ordered Hf0.5Ti0.5O2 (C2)
functional: HSEsol
calculated band gap: 3.97 eV
lab value: Hf0.5Ti0.5O2 (orthorhombic, Pbcn): optical gap 3.42 eV (film, annealed, indirect allowed transition, XPS Hf:Ti 0.38:0.62, optical absorption)

MgZnO2 (I41/amd), (001) surface, 6.4 Å film
functional: DFT-PBEsol
mean distance to the nearest neighbour: 2.104 Å
distance between the film's outermost nuclei: 4.355 Å
shortest distance between two atoms: 2.076 Å

hcp Ru (P63/mmc), (0001)-oriented surface, 12.9 Å thin film
functional: DFT-PBEsol
work function: 5.25 eV
lab value: work function 5.52 eV (single crystal, (0001) face, photoemission)

AgP2 (P21/c), (001)-oriented surface, 14.2 Å thin film
functional: DFT-PBEsol
mean distance to the nearest neighbour: 2.261 Å
distance between the film's outermost nuclei: 13.12 Å
shortest distance between two atoms: 2.106 Å

Ba3In2O5F2 (I4/mmm), point defect Cd_In, site fraction 1/4
functional: DFT-PBEsol
substitution energy: 2.60 eV

Sb2STe2 (R3m), point defect Se_S, site fraction 1/7
functional: PBE+D3(BJ)
substitution energy: 0.06 eV

O1-NiO2 (P-3m1), sheet, 3 layers
functional: PBE+D3(BJ)
electron affinity: 7.06 eV

WVS4 (P-6m2)
functional: WC
density of states within about 0.4 eV of the Fermi level: 0.352 states/eV per atom
spin polarisation near the Fermi level: -11.83 %
largest spin moment on one atom: 0.435 μB

Ruddlesden-Popper Ba2PbO4, (001)-oriented surface, 19.9 Å thin film
functional: PBE+D3(BJ)
ionization potential: 3.96 eV

SiC (P3m1), (11-20) surface, 7.7 Å film
functional: DFT-PBE
work function: 4.86 eV
lab value: SiC (phase not stated): work function 3.5 eV (apparent (Richardson) work function, thermionic emission)

CuTlSe2 (I-42d), (110)-oriented surface, 4.1 Å thin film
functional: PET-OMat-S (machine-learned potential)
surface energy: 0.24 J/m2

Ge2N2O (Imm2), (110) surface, 5.9 Å film
functional: DFT-PBE
ionization potential: 6.42 eV

Ga4Se3S (P3m1), Zn substituting for Ga (site 2 of 4), under +2% of biaxial strain in the (0001) plane, 6.25% Zn
functional: PBE+D3(BJ)
remark: doubtful
net spin moment of the cell: 0.212 μB
largest spin moment on one atom: 0.014 μB

TaVH (Cm)
functional: PET-OMAD-S (machine-learned potential)
volume: 11.0 Å³/atom

ordered InP0.4As0.4Sb0.2 (Imm2), (100)-oriented surface, 4.4 Å thin film
functional: PBE+D3(BJ)
surface energy: 0.56 J/m2

K5BaSrSb3 (I-4m2)
functional: PET-MAD-S 1.6 (machine-learned potential)
shear modulus (Hill average): 9.91 GPa
Young's modulus (Hill average): 24.72 GPa
highest zone-centre vibration of the computed cell: 136.4 cm⁻¹
energy of mixing from K5Sr2Sb3 and K5Ba2Sb3 in the I4/mmm structure: 6.178 meV/atom

PbCdI4 (P3m1)
functional: PBE+D3(BJ)
lattice constant a: 4.367 Å
lattice constant c: 13.93 Å

Mo4Se5S3 (Cm), neutral Se vacancy (site 2 of 5), 24-atom cell, from the pure elements
functional: DFT-r2SCAN
remark: doubtful: it includes the strain energy of another functional's geometry
formation energy: 2.71 eV

ordered TiGe0.5Si1.5 (P2/c), (001)-oriented surface, 4.3 Å thin film
functional: rev-vdW-DF2
remark: doubtful: it includes the strain energy of another functional's geometry
surface energy: 1.89 J/m2

In4PAs3 (Pmm2), Te substituting for As (site 1 of 2), 1 in 12
functional: DFT-r2SCAN
remark: doubtful: it includes the strain energy of another functional's geometry
substitution energy: 0.77 eV

GeSb2Te4 (R-3m)
functional: DFT-r2SCAN
remark: doubtful
density of states within about 0.2 eV of the Fermi level: 0.306 states/eV per atom

ZrTiNbN3 (Imm2), (010)-oriented surface, 6.6 Å thin film
functional: DFT-PBE
work function: 2.69 eV

AuBiAsBr (R3m), sheet, thickness of 3 layers
functional: revPBE+D3(BJ)
remark: doubtful
work function: 5.35 eV

LaCuOS (P-6m2)
functional: PBE+U+D3
calculated smallest direct gap: 0.619 eV
lab value: LaCuOS (P4/nmm): band gap 3.1 eV